formula & space group & system & experiment & theory & remark & result \\
\hline
ordered Hf$_{0.5}$Ti$_{0.5}$N & #123 & at 2 GPa & - & GGA-PBEsol & - & DOS near E$_F$ (about ±0.2 eV) 0.389 states/eV per atom; average band velocity magnitude at E$_F$ 7.692 10⁵ m/s \\
Ti$_2$ZrMoC$_4$ & #12 & - & - & GGA-PBE & - & DOS near E$_F$ (about ±0.2 eV) 0.345 states/eV per atom \\
Nb4AsP3 & C2 & +2% biaxial strain in the (010) plane & - & GGA-PBEsol & doubtful & DOS near E$_F$ (about ±0.2 eV) 0.122 states/eV per atom \\
CuAsF$_4$ & #65 & at 12 GPa & - & GGA-PBEsol & - & DOS near E$_F$ (about ±0.2 eV) 0.470 states/eV per atom; spin polarization around the Fermi energy -66.64 %; highest spin moment of any atom 0.208 Bohr magnetons \\
InAuSb$_2$ & #12 & - & - & GGA-PBE & - & DOS near E$_F$ (about ±0.2 eV) 0.481 states/eV per atom \\
CuZn & Pm-3m & on the lattice of AuZn & unstrained CuZn (B2, Pm-3m): C12 110 GPa (single crystal, 298 K); unstrained CuZn (Pm-3m): shear modulus 36.9 GPa (298 K, Hill average of single-crystal elastic constants, ultrasonic), C11 129.1 GPa (experiment); unstrained CuZn (bcc): Young's modulus 98.067 GPa (polycrystal) & r²SCAN & - & DOS near E$_F$ (about ±0.2 eV) 0.272 states/eV per atom; average band velocity magnitude at E$_F$ 13.61 10⁵ m/s; G$_{Hill}$ 14.66 GPa; Hill-averaged Young's modulus 38.09 GPa; single-crystal elastic constant C11 34.85 GPa; single-crystal elastic constant C12 30.08 GPa \\
Mn$_3$Sn & #194 & spins alternating (0001) planes & Mn3Sn (P63/mmc): ordered moment 3 μB (for Mn, by neutron diffraction) & RPBE & - & DOS near E$_F$ (about ±0.2 eV) 0.636 states/eV per atom; highest spin moment of any atom 1.894 Bohr magnetons \\
LiAlPBr & P63mc & - & - & GGA-PBEsol & - & DOS near E$_F$ (about ±0.2 eV) 0.303 states/eV per atom \\
ZrNbCN & #123 & - & - & vdW-DF-cx & - & DOS near E$_F$ (about ±0.2 eV) 0.362 states/eV per atom; average band velocity magnitude at E$_F$ 7.798 10⁵ m/s \\
Ni3Pd & Fm-3m & at 2.5 GPa & - & GGA-PBEsol & - & DOS near E$_F$ (about ±0.2 eV) 1.607 states/eV per atom; average band velocity magnitude at E$_F$ 2.400 10⁵ m/s; spin polarization around the Fermi energy -54.58 %; highest spin moment of any atom 0.620 Bohr magnetons \\
Ti$_6$IrPd & #187 & - & - & r²SCAN & - & DOS near E$_F$ (about ±0.2 eV) 1.296 states/eV per atom \\
Ba$_2$ScVN$_4$ & #99 & -3.6% biaxial strain in the (100) plane, other dimensions held & - & GGA-PBE & - & DOS near E$_F$ (about ±0.2 eV) 0.163 states/eV per atom; total energy per atom referenced to zero strain 29.74 meV/atom; mean in-plane stress σ$_∥$ (positive = tensile) -8.516 GPa \\